Simulation summary

Calculations on Mg₂Tl in #189 with DFT-r2SCAN yield an average volume per atom of 23 Å³ per atom.
With DFT-r2SCAN, we obtain for BaMn2N3 in Cmcm an average volume per atom of 16 Å³ per atom.
Calculations on Zr₆CrBi₂ in #189 with DFT-r2SCAN yield an average volume per atom of 23 Å³ per atom.
Calculations on Ca₃MgAu₄ in #123 with DFT-r2SCAN yield an average volume per atom of 22 Å³ per atom.
Calculations on Ag₂CdBr₂Cl₂ in #31 with r²SCAN+rVV10 yield an average volume per atom of 28 Å³ per atom.
Calculations on TiNbGe in #129 with DFT-r2SCAN yield an average volume per atom of 16 Å³ per atom.
With DFT-r2SCAN, we obtain for PdAuZnAl in F-43m an average volume per atom of 15 Å³ per atom.
With DFT-r2SCAN, we obtain for AcCuO₃ in #221 an average volume per atom of 12 Å³ per atom.
With DFT-r2SCAN, we obtain for HfTiMn in Imma an average volume per atom of 18 Å³ per atom.
Calculations on Ni₂ZrSnO₆ in #146 with r²SCAN+U yield an average volume per atom of 11 Å³ per atom.
With DFT-r2SCAN, we obtain for Sc10NiZn3 in P63/mmc an average volume per atom of 21 Å³ per atom.
With DFT-r2SCAN, we obtain for MoPd₂Pt in #139 an average volume per atom of 15 Å³ per atom.
With DFT-r2SCAN, we obtain for GeAs₂O₇ in #2 an average volume per atom of 13 Å³ per atom.
Calculations on FeRh₆Al₅ in #65 with DFT-r2SCAN yield an average volume per atom of 13 Å³ per atom.
With DFT-r2SCAN, we obtain for ScIr₄Sn₆ in #121 an average volume per atom of 21 Å³ per atom.
Calculations on silver(I) dichromate in #12 with DFT-r2SCAN yield an average volume per atom of 14 Å³ per atom. When Ag2Cr2O7 (P-1) is measured, the volume is 13.74 Å³/atom (diffraction).
With r²SCAN+rVV10, we obtain for C2H6N8O3 in P-1 an average volume per atom of 9 Å³ per atom. As measured, it has a volume of 9.79 Å³/atom (173 K, diffraction).
Calculations on BaZnGaF₇ in #14 with DFT-r2SCAN yield an average volume per atom of 13 Å³ per atom. Measurements on BaZnGaF7 (P21/c) find a volume of 13.11 Å³/atom (295 K, diffraction).
With r²SCAN+rVV10, we obtain for C₁₀H₁₂Br₆N₄O in #43 an average volume per atom of 14 Å³ per atom. When it is measured, the volume is 14.04 Å³/atom (293 K, diffraction).
Calculations on AcCuSbH in #156 with DFT-r2SCAN yield an average volume per atom of 21 Å³ per atom.
Calculations on CuZnF₅ in #15 with DFT-r2SCAN yield an average volume per atom of 12 Å³ per atom.
With r²SCAN+rVV10, we obtain for Nb₂WSe₄S₂ in #160 an average volume per atom of 21 Å³ per atom.
Calculations on Ni₅Ga₃Sn₂ in #63 with DFT-r2SCAN yield an average volume per atom of 14 Å³ per atom.
Calculations on Zr₆VGa₂ in #189 with DFT-r2SCAN yield an average volume per atom of 21 Å³ per atom.